{"compound": "Pd6GeSi2", "space_group": "P31m", "system": "Li substituting for Pd (11-fold site), 1 in 18", "method": "DFT (PBEsol)", "substitutional energy [eV]": -0.20}
{"compound": "(001) GdNaO2 surface", "space_group": "I4_1/amd", "system": "8.0 Å film", "method": "DFT (PBE)", "total magnetic moment per atom [μB/atom]": 1.75}
{"compound": "O'3-sodium nickel oxide", "method": "DFT (PBEsol)", "volume per atom [A^3/atom]": 9.8, "experimental value": "volume = 9.98 Å³/atom (diffraction)"}
{"compound": "SSb4SeTe4", "space_group": "Cm", "method": "DFT-LDA", "remark": "doubtful: the gap is so narrow that the bands may be inverted", "average electron effective mass [m0]": 0.26}
{"compound": "GaSb (gallium antimonide)", "space_group": "I-4m2", "method": "DFT (PBEsol)", "E_f [eV/atom]": 0.01, "experimental value": "GaSb (F-43m): formation enthalpy = -41.9 kJ/mol, or -0.217 eV per atom"}
{"compound": "C4HfNb2Ti", "space_group": "C2/m", "method": "r2SCAN meta-GGA", "N(E) within ~0.2 eV of EF [states/eV per atom]": 0.302}
{"compound": "zinc-blende TiC", "space_group": "F-43m", "system": "As substituting for C, 1 in 16", "method": "DFT (PBEsol)", "a [Å]": 4.740, "average of the 4 shortest interatomic distances from the doping site [Å]": 2.444, "relative change in volume per atom [%]": 3.264}
{"compound": "(110) β-AgLi surface", "space_group": "Pm-3m", "system": "6.7 Å film", "method": "rSCAN", "remark": "doubtful: it includes the strain energy of another functional's geometry", "specific surface energy [J m⁻²]": 0.67}